Ti$_2$PtPdGa$_2$ [P$\bar{6}$m2]
functional: r2SCAN-L
D(E) averaged from about 0.2 eV below to about 0.2 eV above E$_F$: 0.639 states/eV per atom

NbMoSiGe [Pmm2]
functional: DFT-PBEsol
volume per atom: 15.6 Å³ per atom

SiSe2 [C2221]
functional: DFT (LDA)
calculated E$_g$ (direct): 1.865 eV

CdCN2 [R-3m], -0.5% biaxial strain in the (0001) plane
functional: MN12-SX
calculated band gap E$_g$: 3.33 eV

KNa$_2$AuS$_2$ [Pnnm]
functional: DFT-PBEsol
calculated band gap E$_g$: 2.24 eV

Ru$_2$CoAl$_3$ [P4/mmm]
functional: DFT-r2SCAN
formation energy per atom: -0.65 eV per atom

TiMo$_2$Ru [I4/mmm]
functional: DFT-r2SCAN
formation energy per atom: -0.25 eV per atom

CaPdRhGe$_2$ [I$\bar{4}$m2]
functional: MS-B86bl
volume per atom: 18.3 Å³ per atom

SnS$_2$ [Fd$\bar{3}$m], uniaxially strained by -1.2% along [001]
functional: LDA+SOC
calculated E$_g$ (direct): 1.113 eV
measured: unstrained SnS2 (CdI2 type (C6), P-3m1): smallest direct gap 2.88 eV (direct transition, optical absorption)

stannite Cu$_2$CdSnSe$_4$ [I$\bar{4}$2m], biaxially strained by -1.2% in the (100) plane
functional: DFT-HSE06
calculated band gap E$_g$: 0.69 eV
measured: unstrained Cu2CdSnSe4 (I-42m): band gap 0.96 eV

NaNCO [R$\bar{3}$]
functional: DFT-HSE06
calculated E$_g$ (direct): 6.395 eV

Cu3Au-type Mn$_3$Ge, biaxially strained by -2% in the (001) plane
functional: DFT-r2SCAN
D(E) averaged from about 0.2 eV below to about 0.2 eV above E$_F$: 0.614 states/eV per atom
average v$_F$: 2.609 10⁵ m/s
spin polarization around the Fermi energy: -39.16 %
highest spin magnetic moment among all atomic sites: 3.187 μ_B
strain energy: 7.410 meV/atom
⟨σ$_∥$⟩ (tension positive): -4.262 GPa
measured: unstrained Mn3Ge (Pm-3m): ordered moment 0.87 μB (powder, for Mn, saturation magnetisation per Mn)

Ga2Al3As5 [Cm]
functional: HSE03
remark: without LO-TO splitting
ω$_{max}$(Γ): 372 cm⁻¹

HfSn$_2$O$_6$ [P$\bar{3}$1m], using the HfPt$_2$O$_6$ cell parameters
functional: DFT-HSE06
calculated E$_g$ (direct): 5.275 eV

ordered Cd$_{0.4}$Zn$_{0.6}$Se$_{0.6}$Te$_{0.4}$ [R3m], biaxially strained by -0.5% in the (11$\bar{2}$0) plane
functional: HISS+SOC
volume per atom: 27.1 Å³ per atom

Y$_3$AsTe$_2$ [P$\bar{3}$m1], biaxially strained by +0.75% in the (0001) plane
functional: HISS+SOC
calculated band gap E$_g$: 0.00 eV